We ran optB86b-vdW on In4SnO8 [C2/m] (remark: doubtful: it includes the strain energy of another functional's geometry) and found that its formation enthalpy is -1.70 eV atom⁻¹. When SrCaF2 [R-3m] is calculated with GGA-PBEsol, the elastic modulus C33 is 77.52 GPa, the elastic modulus C44 is 22.78 GPa, the polycrystalline Poisson's ratio ν (Hill average) is 0.297, the polycrystalline longitudinal sound velocity is 4.914 km s⁻¹, the aggregate shear-wave velocity V_S is 2.641 km s⁻¹ and the Debye temperature Θ_D from the average sound velocity is 311.0 K. When wolframite indium orthotantalate [P2/c] is calculated with LDA, the cell volume per atom is 11.7 Å³ per atom. When it is measured, the volume is 11.98 Å³/atom (diffraction). We ran TM on Mg2Ge4Te3Se3 [Cm] (remark: doubtful) and found that its reciprocal of the direction-averaged inverse hole effective mass is 0.303 mₑ.